Simulation summary

Task: estimate the PBEsol result for Ta₄CoNi (space group Cccm).
Answer: density of states within about 0.4 eV of the Fermi level 0.900 states/eV per atom and energy relative to the Cmme order -2.516 meV/atom

Task: estimate the PBEsol result for MnFeZrGe₂ (space group I4̄m2).
Answer: volume 14.8 Å³/atom

Q: What does DD-r2SCANH give for C₂₈H₁₆N₂ (space group C2/c) (remark: doubtful: the k-mesh, or the interpolation on it, may be too coarse)?
A: The calculated smallest direct gap is 2.810 eV.

Q: What does SOGGA give for cadmium metasilicate (space group Pmma) (remark: doubtful: it includes the strain energy of another functional's geometry)?
A: The energy of formation is -1.97 eV/atom.
In experiments on CdSiO3 (monoclinic, P21/c), the formation enthalpy is -1189 kJ/mol (298 K).

Task: estimate the LDA result for Te2O2SeS (space group Pm) (+1% biaxial strain in the (001) plane).
Answer: calculated band gap 1.29 eV

Q: What does PBEsol give for RhPt₃ (space group Pm3̄m) (+2.4% equibiaxial strain in (001), other strain components zero)?
A: The density of states within about 0.2 eV of the Fermi level is 1.899 states/eV per atom, the mean Fermi velocity is 3.283 10⁵ m/s, the energy relative to the unstrained cell is 30.70 meV/atom and the mean in-plane stress, positive in tension is 12.96 GPa.

Q: What does LDA give for TaSn2Pt2Se10 (space group C2/m) (remark: doubtful: it includes the strain energy of another functional's geometry)?
A: The energy of formation is -0.38 eV/atom.

Task: estimate the HSE06 result for LiBi2NbO6 (space group P21/c).
Answer: mean electron mass 0.68 m_e

Task: estimate the MACE-MPA-0 (machine-learned potential) result for Co6PtPd (space group P4/mmm) (+2.4% uniaxial strain along [110]).
Answer: volume 12.3 Å³/atom

Task: estimate the SOGGA11 result for Ca₄Mg₄Si₃Ge (space group I4mm).
Answer: volume 25.5 Å³/atom

Q: What does PBEsol give for PdPt₃Se₈ (space group R3̄) (under biaxial strain of +1.6% in the (0001) plane)?
A: The density of states within about 0.4 eV of the Fermi level is 0.600 states/eV per atom, the energy relative to the unstrained cell is 4.502 meV/atom and the mean in-plane stress, positive in tension is 2.263 GPa.

Task: estimate the EAM (force field) result for Co₂PdNi₆ (space group C2/m).
Answer: shear modulus (Hill average) 69.09 GPa, Young's modulus (Hill average) 183.0 GPa, Poisson's ratio (Hill average) 0.325, longitudinal speed of sound in a polycrystal 5.351 km/s, transverse speed of sound in a polycrystal 2.727 km/s and elastic Debye temperature 403.7 K

Q: What does PBEsol give for Ru4Au5 (space group I4/mmm)?
A: The volume is 15.4 Å³/atom.

Task: estimate the r2SCAN+rVV10 result for SrPbW₂S₈ (space group I4̄) (remark: doubtful).
Answer: mean electron mass 1.59 m_e

Q: What does r2SCAN give for ordered AlP₀.₅Sb₀.₅ (space group P1)?
A: The energy of formation is -0.43 eV/atom.

Task: estimate the B1WC result for PbMgF₄ (space group Cmcm) (lattice fixed to that of BaMgF₄).
Answer: calculated band gap 6.50 eV

Q: What does PBEsol+DMFT give for BiCo₂F₉ (space group P321)?
A: The largest lasting moment of a d shell in the paramagnet is 3.812 μB and the largest instantaneous moment of a d shell is 3.834 μB.

Q: What does rVV10 give for C₂H₁₀N₂O₅ (space group P2₁2₁2) (8 GPa)?
A: The volume is 6.7 Å³/atom.
In experiments on C2H10N2O5 (P21212) at ambient pressure, the volume is 8.30 Å³/atom (diffraction).

Task: estimate the r2SCAN result for Mg₃PbSe₂Te₂ (space group Fmm2).
Answer: hole mass (harmonic mean over directions) 0.832 m_e

Task: estimate the MACE-MPA-0 (machine-learned potential) result for NiPd₂Sn₄ (space group Cm).
Answer: lowest optical phonon at the zone centre (negative if imaginary) 69.22 cm⁻¹

Task: estimate the PET-OMat-S (machine-learned potential) result for Sb₃Se₄ (space group P6₃/m) (remark: without LO-TO splitting).
Answer: top optical phonon 186 cm-1

Q: What does PBEsol+DMFT give for Sc₂CrCo₉ (space group P4/mmm)?
A: The largest lasting moment of a d shell in the paramagnet is 0.628 μB, the largest instantaneous moment of a d shell is 2.052 μB and the mass enhancement of the quasiparticles is 1.821.

Task: estimate the r2SCAN result for Sc2O (space group P-3m1).
Answer: volume 15.7 Å³/atom

Q: What does r2SCAN give for Al₄ZrGeS₁₀ (space group Amm2) (under biaxial strain of +1% in the (100) plane) (remark: doubtful)?
A: The mean electron mass is 0.89 m_e.

Task: estimate the r2SCAN result for D022 NbAl3 (space group I4/mmm) (+2% biaxial strain in the (110) plane).
Answer: volume 16.3 Å³/atom

Q: What does r2SCAN give for Ni₆Au₂SnPb₁₁ (space group Pm)?
A: The volume is 22.3 Å³/atom.

Q: What does r2SCAN give for Ba2CuO3 (space group Immm) (-2.4% uniaxial strain along [010])?
A: The calculated band gap is 0.00 eV.

Task: estimate the PBEsol result for Cs₃KPd₂H₄ (space group Amm2).
Answer: calculated band gap 1.01 eV

Task: estimate the PBEsol result for HfVSb (space group I4/mmm).
Answer: density of states within about 0.2 eV of the Fermi level 0.555 states/eV per atom, shear modulus (Hill average) 45.07 GPa, Young's modulus (Hill average) 121.8 GPa, elastic constant C11 157.2 GPa, elastic constant C12 113.2 GPa and elastic constant C13 114.5 GPa

Q: What does vdW-DF give for CuAs2O6 (space group P-1) (-2.4% uniaxial strain along [010], other dimensions held)?
A: The net moment is 0.11 μB/atom.

Q: What does SevenNet-l3i5 (machine-learned potential) give for TlUF₆ (space group R3̄)?
A: The volume is 19.4 Å³/atom.

Task: estimate the r2SCAN result for TiPtSi (space group P6̄2m).
Answer: calculated band gap 0.00 eV